First-principles data

| Compound | Symmetry | System | Theory | Volume per atom [Å³/atom] | observed |
|---|---|---|---|---|---|
| rhombohedral lead titanium oxide PbTiO3 | No. 160 | -2% uniaxial strain along [0001] | GGA-PBE | 12.7 | unstrained PbTiO3 (P4mm): volume = 12.62 Å³/atom (298 K, diffraction) |
| wurtzite BeO | P63mc | +1.2% biaxial strain in the (0001) plane | SevenNet-l3i5+D3(BJ) (machine-learned potential) | 7.0 | unstrained BeO (P63mc): volume = 6.90 Å³/atom (diffraction) |
| tetragonal Ca1 O2 Se1 Ti1 | No. 123 | - | GGA-PBE | 16.2 | - |
| hexagonal hafnium carbide HfC | No. 194 | at 10 GPa | r²SCAN | 12.7 | - |
| tetragonal Mn-Fe-Ni compound MnFe2Ni3 | No. 123 | -1.6% biaxial strain in the (001) plane | MEAM (force field) | 11.3 | - |
| Ti2RuAl3 | I-4m2 | -1.2% biaxial strain in the (001) plane | GGA-PBEsol | 15.1 | - |
| hexagonal mercury zinc selenide HgZnSe2 | No. 186 | P3m1 order with 50% unlike pairs | GGA-PBE | 27.1 | - |
| monoclinic Ge1 O8 Si1 Sn2 | No. 6 | - | GGA-PBEsol | 10.4 | - |
| tetragonal lead zirconium tin oxide Pb2ZrSnO6 | No. 99 | - | rVV10 | 14.7 | - |
| hexagonal tantalum phosphide TaP | No. 187 | - | optB88-vdW | 16.0 | - |
| tetragonal Cd1 Cu2 Ge1 O4 | No. 107 | - | SevenNet-0 (machine-learned potential) | 12.2 | - |
| La2Co3 | Cmce | +0.8% uniaxial strain along [001] | PET-OMat-S (machine-learned potential) | 19.1 | unstrained La2Co3 (Cmce): volume = 19.59 Å³/atom (diffraction) |